SnSiGe2 [R3m], (11-20) surface, 4.1 Å film, hydrogen-capped by PBEsol -> calculated minimum vertical band gap 1.947 eV
magnesium mercury telluride (MgHg2Te3) [I-4m2], (100) facet, film thickness 6.9 Å by PBEsol -> calculated minimum vertical band gap 1.108 eV
AlBAs2 [R3m], (11-20) surface, 12.8 Å film by HSE06 -> calculated minimum vertical band gap 1.431 eV
wurtzite boron nitride, (11-20) facet, film thickness 12.7 Å by HSE06@PBE -> calculated minimum vertical band gap 5.770 eV; vs measured: BN (hexagonal layered, P63/mmc): smallest direct gap 6.36 eV (film, 300 K, photocurrent excitation spectroscopy)
Zn3SSe2 [P63mc], (10-10) surface, 3.4 Å film by PBE -> calculated minimum vertical band gap 2.285 eV
MgAgAs-type ScAuSn, (110) facet, film thickness 4.5 Å by HSE06 (remark: doubtful: the step to a band edge, which was taken from another method's bands, may not hold here) -> calculated minimum vertical band gap 0.747 eV
ScAlN2 [P4/mmm] by HSE06 -> calculated minimum vertical band gap 1.868 eV
antimony phosphate (SbPO4) [P21/m] by PBEsol+D3(BJ) -> calculated minimum vertical band gap 4.173 eV
tin monosulfide (SnS) [Pnma], (110) facet, film thickness 7.5 Å by GLLB-SC -> calculated minimum vertical band gap 2.022 eV; vs measured: bulk SnS (orthorhombic puckered-layer (Pmcn), Pnma): smallest direct gap 1.28 eV (300 K, polarized reflection/transmission)
zinc-blende Si0.5Ge0.5 [F-43m], (110) facet, slab thickness 7.9 Å, H-passivated by PBE0@PBE -> calculated minimum vertical band gap 2.494 eV
aluminum oxide (Al2O3) [R3m], (11-20) facet, film thickness 6.0 Å by HSE06@PBE -> calculated minimum vertical band gap 5.841 eV; vs measured: bulk Al2O3 (sapphire, R-3c): band gap 9.0 eV
magnesium cadmium zinc telluride (MgCdZnTe3) [P3m1], (11-20) facet, film thickness 9.1 Å by PBE+D3 -> calculated minimum vertical band gap 1.773 eV
bismuth telluroiodide (BiTeI) [P3m1] by HSEsol -> calculated minimum vertical band gap 1.539 eV; vs measured: BiTeI (P-3m1): band gap 0.38 eV
B1 rubidium chloride, (001) facet, film thickness 13.1 Å by PBE0@PBE -> calculated minimum vertical band gap 6.811 eV; vs measured: bulk RbCl (Fm-3m): band gap 8.3 eV
lead tin oxide (Pb3SnO4) [Pm] by PBE+D3(BJ) -> calculated minimum vertical band gap 1.584 eV
HfSn3S4Se4 [Pm], two-dimensional crystal, number of layers: 2 by HSE06@PBE -> calculated minimum vertical band gap 1.579 eV